Simulation summary

Calculations on ordered Mg0.25Zn0.75O (P3m1, no. 156) (-1% axial strain in the [0001] direction) with DFT (PBE) yield a volume of 12 Å³/atom.
Calculations on tantalum titanium oxide (TaTiO4) (Cmmm, no. 65) with SevenNet-l3i5 (machine-learned potential) yield a volume of 11 Å³/atom.
With DFT (PBE), we obtain for Mg2AuIn (Pmm2) (+1% biaxial strain in the (010) plane) a volume of 21 Å³/atom.
With RPBE, we obtain for ZnSiCS (P3m1) a volume of 15 Å³/atom.
Calculations on Ag11CuSn4 (Pm) (-1% biaxial strain in the (001) plane) with SevenNet-0 (machine-learned potential) yield a volume of 19 Å³/atom.
With Stillinger-Weber (force field), we obtain for ordered Cd0.75Hg0.25Se (Pm, no. 6) a volume of 28 Å³/atom.
Calculations on strontium titanium iron oxide (Sr2TiFeO6) (P4/mmm, no. 123) with PET-OMat-S (machine-learned potential) yield a volume of 12 Å³/atom.
When HfN (Fm-3m) is measured, the volume is 11.53 Å³/atom (diffraction). With MS2, we obtain for rock-salt HfN (Fm-3m, no. 225) a volume of 11 Å³/atom.
Calculations on Cu2CdSnTe4 (I-42m) with DFT (PBEsol) yield a volume of 30 Å³/atom.
Calculations on Pb2ZrTiO6 (P4mm) with r2SCAN+rVV10 yield a volume of 14 Å³/atom.
Experiment gives AgGaS2 (I-42d) a volume of 21.15 Å³/atom (diffraction). With PBE+D3(BJ), we obtain for tetragonal AgGaS2 (initialized in the I-42d phase) a volume of 22 Å³/atom.
As measured, ZrZn2 (Fd-3m) has a volume of 16.86 Å³/atom (diffraction). Calculations on C15 ZrZn2 with r2SCAN meta-GGA yield a volume of 17 Å³/atom.